Q: What does MACE-MPA-0 (machine-learned potential) give for ScGaAl2O6 (R3)?
A: The elastic constant C44 is 90.36 GPa, the Poisson's ratio (Hill average) is 0.289, the longitudinal speed of sound in a polycrystal is 8.597 km/s, the transverse speed of sound in a polycrystal is 4.687 km/s and the elastic Debye temperature is 727.4 K.

Q: What does PET-MAD-S 1.6 (machine-learned potential) give for delta-AuSn (P63/mmc) (+2% uniaxial strain along [11-20])?
A: The volume is 23.1 Å³/atom.
Measurements on unstrained AuSn (P63/mmc) find a volume of 22.35 Å³/atom (diffraction).

Task: estimate the PBEsol result for PbLaAlO4 (I4mm).
Answer: lowest optical phonon at the zone centre (negative if imaginary) 62.16 cm⁻¹, mean electronic relative permittivity 5.986, long-wavelength refractive index (mean over directions) 2.447 and birefringence (extraordinary less ordinary index) -0.093

Task: estimate the PBE result for Mn3Fe3O8 (R-3m) (remark: not the ground state).
Answer: density of states within about 0.4 eV of the Fermi level 0.855 states/eV per atom, spin polarisation near the Fermi level -16.94 % and largest spin moment on one atom 3.687 μB

Q: What does PBEsol give for Co2NiCu (Imm2) (applied [100]–[010] shear of +1.2%)?
A: The magnetic moment is 0.96 μB/atom.

Q: What does B3LYP give for ordered In0.5Ga0.5Se0.5Te0.5 (P-6m2) ((0001)-plane biaxial strain: -0.5%)?
A: The calculated smallest direct gap is 0.974 eV.

Task: estimate the r2SCAN+D3(BJ) result for ordered AlSe0.875S0.125 (Pm).
Answer: calculated smallest direct gap 1.534 eV

Task: estimate the GFN1-xTB (tight binding) result for ZrWSe4 (Pc) (remark: doubtful: it relaxed to a cell whose proportions differ from the given one's by over 8%).
Answer: bulk modulus 50 GPa